Simulation summary

MoNb3C2N2 (P4/mmm) / rev-vdW-DF2 / density of states within about 0.2 eV of the Fermi level 0.445 states/eV per atom
IrZn2Ge (P63/mmc, No. 194) / DFT-r2SCAN / density of states within about 0.2 eV of the Fermi level 0.183 states/eV per atom
Hf2TaCN2 (I4mm, No. 107) / MS2 / density of states within about 0.2 eV of the Fermi level 0.266 states/eV per atom
YZn2Al (R-3m, No. 166), using the YPd2Al cell parameters / MS-B86bl / density of states within about 0.2 eV of the Fermi level 0.405 states/eV per atom / mean Fermi velocity 6.380 10⁵ m/s
Ti2Se (P4/nmm, No. 129), using the Zr2Se cell parameters / optB88-vdW / density of states within about 0.2 eV of the Fermi level 0.609 states/eV per atom
Pt2CuGa (Cmmm, No. 65) / optPBE-vdW / density of states within about 0.2 eV of the Fermi level 0.307 states/eV per atom / mean Fermi velocity 7.594 10⁵ m/s / Drude plasma energy (mean over directions) 5.907 eV / resistivity times mean free path, ρλ (mean over directions) 11.30 10⁻¹⁶ Ω m²
SrSn2 (I41/amd) / DFT-HSE06 / density of states within about 0.2 eV of the Fermi level 0.371 states/eV per atom
ZrHfRu (I4mm, No. 107) / DFT-PBEsol / density of states within about 0.2 eV of the Fermi level 0.959 states/eV per atom / mean Fermi velocity 3.244 10⁵ m/s / shear modulus (Hill average) 70.90 GPa / Young's modulus (Hill average) 184.6 GPa / elastic constant C11 281.3 GPa / elastic constant C12 101.4 GPa
V2Al3 (C2/m, No. 12), uniaxial [001] strain of +2% / DFT-r2SCAN / density of states within about 0.2 eV of the Fermi level 0.355 states/eV per atom / energy relative to the unstrained cell 3.093 meV/atom / uniaxial stress, positive in tension 3.473 GPa
BaMgPd2Ag2 (P-3m1, No. 164) / DFT-PBEsol / density of states within about 0.2 eV of the Fermi level 0.414 states/eV per atom / elastic constant C11 90.97 GPa / elastic constant C12 83.89 GPa / elastic constant C13 26.39 GPa / elastic constant C33 84.37 GPa / elastic constant C44 7.29 GPa
ZrMoSe3Te (P3m1, No. 156), (0001) in-plane biaxial strain of +1% / DFT (LDA) / density of states within about 0.2 eV of the Fermi level 0.389 states/eV per atom / energy relative to the unstrained cell 1.345 meV/atom / mean in-plane stress, positive in tension 1.229 GPa
Pd7Al (Fm-3m, No. 225) / DFT-r2SCAN / density of states within about 0.2 eV of the Fermi level 1.269 states/eV per atom
SrLaPt2Zn2 (P-3m1, No. 164) / DFT-HSE06 (remark: doubtful) / density of states within about 0.2 eV of the Fermi level 0.575 states/eV per atom
Si3Te4 (R-3m, No. 166), using the Ge3Te4 cell parameters / rVV10 (remark: doubtful) / density of states within about 0.2 eV of the Fermi level 0.628 states/eV per atom
GaSe (gallium selenide) (P63/mmc, No. 194), optimized from the NiAs prototype / r2SCAN+rVV10 / density of states within about 0.2 eV of the Fermi level 0.275 states/eV per atom / mean Fermi velocity 8.458 10⁵ m/s
LiInTe2 (lithium indium telluride) (R-3m, No. 166), using the LiLuTe2 cell parameters / DFT-PBEsol / density of states within about 0.2 eV of the Fermi level 0.309 states/eV per atom / mean Fermi velocity 3.456 10⁵ m/s
RhNiCuSn (F-43m, No. 216), using the RhNiCuGa cell parameters / DFT-r2SCAN (remark: doubtful: the cells may be in different spin or electronic states, so their differences needn't come from the stated change) / density of states within about 0.2 eV of the Fermi level 0.481 states/eV per atom / mean Fermi velocity 5.387 10⁵ m/s / spin polarisation near the Fermi level 2.08 % / largest spin moment on one atom 0.145 μB
FePdRhGe (F-43m) / HISS / density of states within about 0.2 eV of the Fermi level 0.544 states/eV per atom / spin polarisation near the Fermi level -34.86 % / largest spin moment on one atom 3.590 μB
Ca2Au2PSb (P3m1, No. 156), external pressure of 4 GPa / MS2 / density of states within about 0.2 eV of the Fermi level 0.091 states/eV per atom
YGa (Cmcm), on the lattice of YSi / DFT-HSE06 / density of states within about 0.2 eV of the Fermi level 0.575 states/eV per atom / mean Fermi velocity 3.822 10⁵ m/s
Ba2AuCu (Amm2, No. 38), using the Ca2AuCu cell parameters / OFR2 / density of states within about 0.2 eV of the Fermi level 0.830 states/eV per atom / mean Fermi velocity 4.003 10⁵ m/s
BaPdCuGa (R3m, No. 160), (0001) in-plane biaxial strain of -1.5% / TM / density of states within about 0.2 eV of the Fermi level 0.647 states/eV per atom / mean Fermi velocity 5.003 10⁵ m/s / mean in-plane stress, positive in tension -2.583 GPa
epsilon-triiron nitride / OFR2 / density of states within about 0.2 eV of the Fermi level 0.700 states/eV per atom / spin polarisation near the Fermi level -45.01 % / largest spin moment on one atom 2.082 μB [experiment: ordered moment = 2.2 μB (powder, for Fe, 4.2 K, time-of-flight neutron diffraction)]
Li4In3Ga (P4/mmm, No. 123) / optB86b-vdW (remark: doubtful) / density of states within about 0.2 eV of the Fermi level 0.293 states/eV per atom
HfZrPt2Ga4 (Amm2, No. 38) / r2SCAN+rVV10 / density of states within about 0.2 eV of the Fermi level 0.346 states/eV per atom
Hf2W3Pt (R-3m, No. 166) / MS2 / density of states within about 0.2 eV of the Fermi level 0.837 states/eV per atom
TiNbWRu (Pmmm) / DFT-r2SCAN / density of states within about 0.2 eV of the Fermi level 0.555 states/eV per atom / mean Fermi velocity 4.892 10⁵ m/s / Drude plasma energy (mean over directions) 5.809 eV / resistivity times mean free path, ρλ (mean over directions) 9.492 10⁻¹⁶ Ω m²
TiZrV2N4 (P3m1, No. 156) / TPSS / density of states within about 0.2 eV of the Fermi level 0.573 states/eV per atom
Sc3PtRh2Ga3 (P-62m) / v2-sregTM / density of states within about 0.2 eV of the Fermi level 0.680 states/eV per atom
Ti4AuC2S (P-6m2, No. 187) / DFT-r2SCAN / density of states within about 0.2 eV of the Fermi level 0.596 states/eV per atom
TiTa2N (P4/nmm, No. 129), using the TiV2N cell parameters / DFT-HSE06 / density of states within about 0.2 eV of the Fermi level 0.370 states/eV per atom
Sc3CuAl3Ge2 (P-62m, No. 189) / DFT-PBEsol (remark: doubtful) / density of states within about 0.2 eV of the Fermi level 0.538 states/eV per atom